DFT results

CeCo4B4-type LuRh₄B₄ was studied in r2SCAN, where its lattice constant a equals 5.289 Å and its lattice constant c equals 7.370 Å. When LuRh4B4 (P42/nmc) is measured, a = 5.294, c = 7.359 Å (CeCo4B4 type).
zb-AlN:Si with Si on 12.5% of cation sites and compensating cation vacancies on 4.17% (fully relaxed, single Al₄₀Si₆N₄₈ SQS) was studied in r2SCAN (remark: not checked against measurements), where its lattice constant a equals 4.346 Å.
ZrO₂ (polar orthorhombic, No. 29) doped with Sc and Nb on 6.25% and 6.25% of the cation sites respectively (fully relaxed, single Zr₂₈Sc₂Nb₂O₆₄ SQS) was studied in PBEsol (remark: not checked against measurements), where its lattice constant a equals 5.246 Å, its lattice constant b equals 5.034 Å and its lattice constant c equals 5.059 Å.
Within LDA, polar orthorhombic (Pca21) ZrO2 with Gd on 6.25% of the cation sites, Si on 3.12% of the cation sites and compensating vacancies on 1.56% of the O sites (stress-free, one quasi-random Zr29Gd2SiO63 cell) (remark: not checked against measurements) is found to have a lattice constant a of 5.210 Å, a lattice constant b of 5.037 Å and a lattice constant c of 5.058 Å.
Within LDA, halite-type AlN with erbium replacing 41.7% of the host cations (fully relaxed, single Al₂₈Er₂₀N₄₈ SQS) (remark: not checked against measurements) is found to have a lattice constant a of 4.441 Å.
Within r2SCAN, Hf₀.₅Zr₀.₅O₂ (polar orthorhombic, No. 29) doped with Ba and Ta on 6.25% and 12.5% of the cation sites respectively (fully relaxed, single Hf₁₃Zr₁₃Ta₄Ba₂O₆₄ SQS) (remark: not checked against measurements) is found to have a lattice constant a of 5.308 Å, a lattice constant b of 5.093 Å and a lattice constant c of 5.104 Å.
Within r2SCAN, yttrium-doped Al₀.₇₅Sc₀.₂₅N, hexagonal BN-like polymorph with planarity enforced, 16.7% cation-site doping (fully relaxed, single Al₂₈Sc₁₂Y₈N₄₈ SQS) (remark: not checked against measurements) is found to have a lattice constant a of 3.514 Å and a lattice constant c of 4.448 Å.
Ge-alloyed polar Pca2₁ Hf₀.₂₅Zr₀.₇₅O₂ with Ge on 3.12% of cation sites (fully relaxed, single Zr₂₄Hf₇GeO₆₄ SQS) was studied in LDA (remark: not checked against measurements), where its lattice constant a equals 5.212 Å, its lattice constant b equals 4.998 Å and its lattice constant c equals 5.018 Å.
Within r²SCAN+rVV10, the (101̄0)-oriented 180° domain wall in Zn₀.₇₅₀Ca₀.₂₅₀O with the wurtzite structure (zigzag inversion domain wall IDB*, one random distribution of the alloying elements, 216 sites in the model) is found to have a lattice constant a (of a single domain) of 3.376 Å and a lattice constant c (of a single domain) of 5.180 Å.
Within PBEsol, ytterbium-doped GaN, hexagonal BN-like polymorph with planarity enforced, 33.3% cation-site doping (fully relaxed, single Ga₃₂Yb₁₆N₄₈ SQS) (remark: not checked against measurements) is found to have a lattice constant a of 3.522 Å and a lattice constant c of 4.696 Å.
polar orthorhombic ZrO₂ (space group 29) with cation-site Ba at 3.12% and compensating O vacancies on 1.56% of the O sublattice ((001)-oriented film at -2% biaxial strain, single Zr₃₁BaO₆₃ special quasirandom structure) was studied in r²SCAN+rVV10 (remark: not checked against measurements), where its lattice constant a equals 5.186 Å, its lattice constant b equals 4.961 Å and its lattice constant c equals 5.178 Å.
Within r2SCAN, polar orthorhombic (Pca21) ZrO2 with Mo on 6.25% of the cation sites and compensating vacancies on 3.12% of the cation sites (stress-free, one quasi-random Zr29Mo2O64 cell) (remark: not checked against measurements) is found to have a lattice constant a of 5.305 Å, a lattice constant b of 5.052 Å and a lattice constant c of 5.086 Å.
polar orthorhombic HfO₂ (space group 29) with cation-site Al at 6.25% and compensating O vacancies on 1.56% of the O sublattice ((001)-oriented film at -3% biaxial strain, single Hf₃₀Al₂O₆₃ special quasirandom structure) was studied in LDA (remark: not checked against measurements), where its lattice constant a equals 5.012 Å, its lattice constant b equals 4.810 Å and its lattice constant c equals 5.091 Å.
Within r2SCAN, lead bismuth telluride (Pb₂Bi₂Te₅) (space group P3̄m1, #164) (remark: without dispersion, so weakly bound layers or chains may lie too far apart) is found to have a lattice constant a of 4.470 Å and a lattice constant c of 19.050 Å. Experimentally, it has a = 4.46, c = 17.5 Å (hexagonal).
Within r2SCAN, polar orthorhombic (Pca21) ZrO2 with Gd on 18.8% of the cation sites and compensating vacancies on 4.69% of the O sites (stress-free, one quasi-random Zr26Gd6O61 cell) (remark: not checked against measurements; the polar phase is strongly distorted; a more distorted form of the stress-free polar phase is lower) is found to have a lattice constant a of 5.273 Å, a lattice constant b of 5.155 Å and a lattice constant c of 5.188 Å.
Within r²SCAN+rVV10, layered hexagonal (held flat) AlN with Ga on 83.3% of the cation sites (stress-free, one quasi-random Ga40Al8N48 cell) is found to have a lattice constant a of 3.298 Å and a lattice constant c of 4.616 Å.
Within r²SCAN+rVV10, the 180° DW on (010) in o-Hf₀.₈₇₅Ce₀.₁₂₅O₂ (Pca21) (continuous tetragonal order, polar layers lined up across the wall, single disorder realization, 216 sites) is found to have a lattice constant a (of a single domain) of 5.270 Å, a lattice constant b (of a single domain) of 5.076 Å and a lattice constant c (of a single domain) of 5.103 Å.
lanthanum platinum silicide (LaPt₂Si₂) (space group P4/nmm, #129) was studied in r2SCAN, where its lattice constant a equals 4.303 Å and its lattice constant c equals 9.879 Å. As measured, LaPt2Si2 (P4/nmm) has a = 4.282, c = 9.827 Å (CaBe2Ge2-type tetragonal, powder X-ray diffraction).
zinc blende AlN co-doped with 12.5% Mg and 12.5% Ti on the cation sites (fully relaxed, single Al₃₆Mg₆Ti₆N₄₈ SQS) was studied in PBEsol (remark: not checked against measurements), where its lattice constant a equals 4.440 Å.
the (101̄0)-oriented 180° domain wall in Al₀.₈₃₃Sc₀.₀₈₃Ga₀.₀₈₃N with the wurtzite structure (zigzag inversion domain wall IDB*, one random distribution of the alloying elements, 216 sites in the model) was studied in r²SCAN+rVV10, where its lattice constant a (of a single domain) equals 3.145 Å and its lattice constant c (of a single domain) equals 5.015 Å.
NaTaO₃ with the perovskite structure (biaxially strained (001) film, ε = 0%, Pnma structure, pseudocubic axes apc ≤ bpc) was studied in r²SCAN+rVV10 (remark: not checked against measurements), where its lattice constant a equals 3.867 Å, its lattice constant b equals 3.867 Å, its lattice constant c equals 3.866 Å, its volume per formula unit equals 57.81 Å³, its mean bond angle at the anions that join octahedra equals 155.3 degrees and its largest deviation of a cell angle from 90° equals 0.8 degrees.
the 180° domain wall on (11-20) in wurtzite Al0.333Ga0.667N (the armchair inversion boundary, one random arrangement of 240 sites) was studied in r²SCAN+rVV10, where its lattice constant a (of a single domain) equals 3.151 Å and its lattice constant c (of a single domain) equals 5.115 Å.
w-ZnO:Ca with Ca at 16.7% of cation sites (fully relaxed, single Zn₄₀Ca₈O₄₈ SQS) was studied in PBEsol (remark: not checked against measurements), where its lattice constant a equals 3.316 Å and its lattice constant c equals 5.245 Å.
cubic copper diselenide was studied in r2SCAN, where its lattice constant a equals 6.131 Å. In experiments on CuSe2 (Pa-3), a = 6.123 Å.
ScCd3 (space group P63/mmc) was studied in r2SCAN, where its lattice constant a equals 6.338 Å and its lattice constant c equals 4.852 Å. When ScCd3 (P63/mmc) is measured, a = 6.33 Å (Ni3Sn type).
Within r2SCAN, zinc blende GaN co-doped with 4.17% Mg and 4.17% Si on the cation sites (fully relaxed, single Ga₄₄Mg₂Si₂N₄₈ SQS) (remark: not checked against measurements) is found to have a lattice constant a of 4.492 Å.
polar orthorhombic HfO₂ (space group 29) with cation-site Sr at 6.25% and compensating O vacancies on 3.12% of the O sublattice ((001)-oriented film at -2% biaxial strain, single Hf₃₀Sr₂O₆₂ special quasirandom structure) was studied in LDA (remark: not checked against measurements), where its lattice constant a equals 5.102 Å, its lattice constant b equals 4.881 Å and its lattice constant c equals 5.120 Å.
Within r2SCAN, rutile germanium(IV) oxide (space group P4₂/mnm, #136) is found to have a lattice constant a of 4.421 Å and a lattice constant c of 2.888 Å. In the lab, GeO2 (P42/mnm) shows a = 4.39, c = 2.86 Å (rutile).
boron-doped zinc blende AlN, 16.7 at.% on the cation sublattice (fully relaxed, single Al₄₀B₈N₄₈ SQS) was studied in LDA (remark: not checked against measurements), where its lattice constant a equals 4.221 Å.
palladium cadmium selenide (Pd₅CdSe) (space group P4/mmm, #123) was studied in r2SCAN, where its lattice constant a equals 4.028 Å and its lattice constant c equals 7.074 Å. Measurements on it find a = 4.006, c = 7.005 Å (powder XRD).
strontium and titanium co-doped GaN, hexagonal BN-like polymorph with planarity enforced, 8.33% and 8.33% of cation sites respectively (fully relaxed, single Ga₄₀Sr₄Ti₄N₄₈ SQS) was studied in LDA (remark: not checked against measurements), where its lattice constant a equals 3.376 Å and its lattice constant c equals 4.629 Å.
Within r²SCAN+rVV10, w-AlN with Ca at 6.25% of the metal sites and charge-balancing vacancies at 2.08% of the N sites (fully relaxed, single Al₄₅Ca₃N₄₇ SQS) (remark: not checked against measurements) is found to have a lattice constant a of 3.148 Å and a lattice constant c of 4.995 Å.